| Formula | Symmetry | Functional | Remark | Result | expt. |
|---|---|---|---|---|---|
| Bi2 Co1 Fe1 O6 | P4mm | HSE06 hybrid DFT | - | calculated smallest direct gap 3.12 eV | - |
| YU2O7 | R-3m | HSE06 hybrid DFT | - | calculated smallest direct gap 2.18 eV | - |
| Cu2SnSe2S | Cc | HSE06 hybrid DFT | - | calculated smallest direct gap 0.53 eV; calculated band gap in the presence of spin-orbit coupling 0.51 eV; calculated density 5.37 g cm⁻³; E<sub>hull</sub> (compound itself excluded from the hull) -3 meV per atom | - |
| In2 S2 Te1 | I4<sub>1</sub>md | HSE06 hybrid DFT | - | calculated smallest direct gap 2.51 eV; calculated band gap in the presence of spin-orbit coupling 2.38 eV | - |
| Ba1 Ca1 I4 | P2/c | HSE06 hybrid DFT | - | calculated smallest direct gap 4.79 eV | - |
| BeGeAsP | Cc | HSE06 hybrid DFT | - | calculated smallest direct gap 1.73 eV | - |
| Mn1 Nb1 O4 | P-1 | HSE06 hybrid DFT | - | calculated smallest direct gap 2.75 eV | - |
| KYGeS4 | P21 | HSE06 hybrid DFT | - | calculated smallest direct gap 3.56 eV | band gap = 3.15 eV |
| AgCu2SbS4 | I-42m | HSE06 hybrid DFT | - | calculated smallest direct gap 0.97 eV; calculated band gap in the presence of spin-orbit coupling 0.97 eV; calculated density 4.76 g cm⁻³; E<sub>hull</sub> (compound itself excluded from the hull) 3 meV per atom | - |
| Ba1 F6 Mg2 | Pnma | HSE06 hybrid DFT | - | calculated smallest direct gap 9.09 eV | - |
| N6 Sr1 | Fddd | HSE06 hybrid DFT | - | calculated smallest direct gap 5.04 eV; calculated band gap in the presence of spin-orbit coupling 4.97 eV | - |
| Ag2 S4 Si1 Sr1 | I222 | HSE06 hybrid DFT | - | calculated smallest direct gap 2.14 eV | - |
| Ag1 In1 Se1 Te1 | I2<sub>1</sub>2<sub>1</sub>2<sub>1</sub> | HSE06 hybrid DFT | - | calculated smallest direct gap 0.92 eV; calculated band gap in the presence of spin-orbit coupling 0.75 eV | - |
| Zn2Sn2AsP3 | C2 | HSE06 hybrid DFT | - | calculated smallest direct gap 1.46 eV | - |
| Ba2 Hf3 O8 | C2/m | r2SCAN meta-GGA | - | calculated smallest direct gap 4.72 eV | - |
| Nb1 Te4 Tl3 | I-43m | r2SCANh | - | calculated smallest direct gap 2.18 eV; calculated density 6.87 g cm⁻³; E<sub>hull</sub> (compound itself excluded from the hull) -2 meV per atom | - |
| Ni2V4O9 | P-3c1 | HSE06 hybrid DFT | - | calculated smallest direct gap 1.48 eV | - |
| Nb2 O6 Sr1 | P2<sub>1</sub>/c | HSE06 hybrid DFT | - | calculated smallest direct gap 4.53 eV; calculated band gap in the presence of spin-orbit coupling 4.53 eV | band gap = 4.18 eV (powder, UV-vis diffuse reflectance absorption edge) |
| LiInSiSe4 | I-4 | HSE06 hybrid DFT | - | calculated smallest direct gap 2.89 eV; calculated band gap in the presence of spin-orbit coupling 2.78 eV | - |
| Ge1 O5 Pb1 Sr1 | C2/c | HSE06 hybrid DFT | - | calculated smallest direct gap 3.10 eV | - |
| S2 Y1 | C2/m | HSE06 hybrid DFT | - | calculated smallest direct gap 3.13 eV | - |
| Be1 Ge2 N4 Zn1 | I-4 | HSE06 hybrid DFT | - | calculated smallest direct gap 3.86 eV; calculated band gap in the presence of spin-orbit coupling 3.86 eV; calculated density 5.60 g cm⁻³; E<sub>hull</sub> (compound itself excluded from the hull) 46 meV per atom | - |
| Cu2CdGeTeSe3 | Cm | HSE06 hybrid DFT | - | calculated smallest direct gap 0.75 eV; calculated band gap in the presence of spin-orbit coupling 0.64 eV | - |
| Mg3 O6 W1 | R-3 | HSE06 hybrid DFT | - | calculated smallest direct gap 4.91 eV; calculated band gap in the presence of spin-orbit coupling 4.74 eV | - |
| Nd2 S3 | Pnma | HSE06 hybrid DFT | 4f levels left out | calculated smallest direct gap 1.53 eV; calculated band gap in the presence of spin-orbit coupling 1.47 eV | Nd2 S3 (phase not stated): band gap = 2.65 eV; Nd2 S3 (γ, Th3P4-defect structure, I-43d): band gap = 2.5 eV |
| Ca1 S2 Sr1 | P4/mmm | HSE06 hybrid DFT | - | calculated smallest direct gap 3.44 eV; calculated band gap in the presence of spin-orbit coupling 3.40 eV | - |
| hexagonal Bi<sub>2</sub>Ge<sub>2</sub>Te<sub>5</sub> | - | HSE06 hybrid DFT | - | calculated smallest direct gap 1.09 eV | - |
| Ba7 Mn6 O19 | C2/m | HSE06 hybrid DFT | - | calculated smallest direct gap 3.59 eV | - |
| body-centered cubic Ag<sub>3</sub>PO<sub>4</sub> | - | r2SCANh | - | calculated smallest direct gap 1.60 eV; calculated band gap in the presence of spin-orbit coupling 1.46 eV; calculated density 6.39 g cm⁻³; E<sub>hull</sub> (compound itself excluded from the hull) 5 meV per atom | density = 6.37 g/cm³ |
| Al1 As1 | - | r2SCANh | - | calculated smallest direct gap 3.15 eV; calculated density 3.71 g cm⁻³; E<sub>hull</sub> (compound itself excluded from the hull) -656 meV per atom | smallest direct gap = 3.13 eV, density = 3.74 g/cm³ (zincblende, 300 K) |
| NiNb2O6 | P42/mnm | r2SCAN+U+rVV10 | - | calculated smallest direct gap 2.72 eV | NiNb2O6 (columbite-type orthorhombic, Pbcn): band gap = 2.2 eV |
| dolomite-type CaSn(BO<sub>3</sub>)<sub>2</sub> | - | HSE06 hybrid DFT | - | calculated smallest direct gap 6.29 eV; calculated density 4.16 g cm⁻³; E<sub>hull</sub> (compound itself excluded from the hull) -13 meV per atom | density = 4.22 g/cm³ (nordenskioldine, dolomite type, calculated from cell, X-ray) |